A (110)-oriented surface of MnCoPdNi (space group Pmm2) (8.5 Å thick film) was studied in revPBE, where its mean density of states in a window of roughly ±0.2 eV centred on EF equals 0.884 states/eV per atom, its spin polarization near EF equals -60.85 % and its largest atomic spin magnetic moment equals 3.990 μB. Within r2SCAN, the (110) surface of chalcopyrite CdGeP2 (space group I-42d) (4.0 Å film) is found to have a computed minimum direct band gap of 1.435 eV. Experimentally, CdGeP2 (chalcopyrite, I-42d) has a band gap of 1.8 eV (77 K, direct, band-band peak, E parallel to c, undoped, photoluminescence). A sheet of PdPtTa4S4Se8 was studied in HSE06 (remark: doubtful: the gap is so narrow that the bands may be crossed or inverted), where its computed band-gap energy equals 0.03 eV. Within PBE, a (11-20)-oriented surface of wurtzite ZnTe (6.5 Å thick film) is found to have an electron affinity (EA) of 3.43 eV. When ZnTe (zincblende, F-43m) is measured, the electron affinity is 3.53 eV. A sheet of HfSnS2Se2 was studied in HSEsol (remark: doubtful: the step to a band edge, which was taken from another method's bands, may not hold here), where its computed band-gap energy equals 0.00 eV. The (001) surface of RuO2 (space group P42/mnm) (7.7 Å film) was studied in PBE+D2 (remark: doubtful: it includes the strain energy of another functional's geometry), where its γ_surf equals 2.23 J/m2. Within r2SCAN, Pt3Te2Se2S2 (space group P1) (remark: doubtful: it includes the strain energy of another functional's geometry) is found to have a formation energy from the elements of -0.39 eV atom⁻¹. Within PBE, Hf_Mo in WMoCuAl5 (space group P4/mmm) (sublattice concentration 1/4) is found to have a cell length a of 3.798 Å, a cell parameter along the c axis of 8.359 Å, an avg. dopant–NN distance (12 neighbors) of 2.855 Å and a relative change in volume per atom of 1.881 %. Ta6NbSbN8O8 (space group P1) was studied in SevenNet-l3i5+D3(BJ) (machine-learned potential), where its volume equals 13.7 Å^3/atom. AuCu3-type NdPt3 was studied in LDA, where its computed band-gap energy equals 0.00 eV. A (100)-oriented surface of HfTiO4 (space group I-4m2) (7.7 Å thick film) was studied in HSEsol, where its computed band-gap energy equals 4.70 eV. Experiment gives HfTiO4 (orthorhombic, Pbcn) an optical gap of 3.42 eV (nanostructure, nanocrystalline sputtered film, allowed indirect transition, optical transmission). Within PET-OMat-S+D3(BJ) (machine-learned potential), a (010)-oriented surface of InAlPAs (space group Pm) (14.3 Å thick film) is found to have a γ_surf of 0.82 J/m2. Within r2SCAN+rVV10, a (10-10)-oriented surface of TiNbC2 (space group R-3m) (3.6 Å thick film) is found to have an electron work function of 3.61 eV. Within SevenNet-0+D3(BJ) (machine-learned potential), neutral V_Al in spinel CdAl2O4 (space group Fd-3m) (28-atom supercell, referenced to the pure elements) is found to have a formation energy E_f of 10.92 eV. As_Te (site 2 of 2) in Cd5S2SeTe2 (space group Cm) (sublattice concentration 1/6) was studied in LDA (remark: doubtful), where its total magnetic moment per cell equals 0.277 μB and its largest atomic spin magnetic moment equals 0.048 μB. Within PBE, a (11-20)-oriented surface of GaAlNAs (space group P3m1) (7.2 Å thick film) is found to have an E_vac − E_VBM of 5.03 eV. HfTiTa2Si8 (space group Cm) was studied in r2SCAN, where its computed band-gap energy equals 0.00 eV. Within BLYP, a (11-20)-oriented surface of AlB2-type ThAl2 (4.4 Å thick film) is found to have an electron work function of 3.62 eV. The (11-20) surface of GeSi5 (space group P3m1) (7.8 Å film, hydrogen-capped) was studied in PBE, where its surface energy γ relative to the bulk crystal and gas-phase H2 equals 0.158 J/m2. Within PBE, N_C in Si2CGe (space group P3m1) (sublattice concentration 1/9) is found to have a substitutional energy of 0.06 eV. Within PBE+D3(BJ), a sheet of 4H-GaSe (N = 2 layers) is found to have an E_vac − E_VBM of 5.46 eV. When GaSe (P-6m2) is measured, the ionisation energy is 5.4 eV (ultraviolet photoemission in ultrahigh vacuum). TiPd2Zn (space group P4/mmm) was studied in PBEsol, where its formation energy from the elements equals -0.56 eV atom⁻¹. Within r2SCAN, TaMo2SnSe4S4 (space group P3m1) (remark: doubtful: it includes the strain energy of another functional's geometry) is found to have a formation energy from the elements of -0.65 eV atom⁻¹. Y_Sc (site 4 of 4) in Sc7InN8 (space group C2/m) (sublattice concentration 1/21) was studied in PBE, where its cell length a equals 10.65 Å, its lattice constant b equals 3.225 Å, its cell parameter along the c axis equals 11.17 Å, its avg. dopant–NN distance (6 neighbors) equals 2.337 Å and its relative change in volume per atom equals 1.247 %.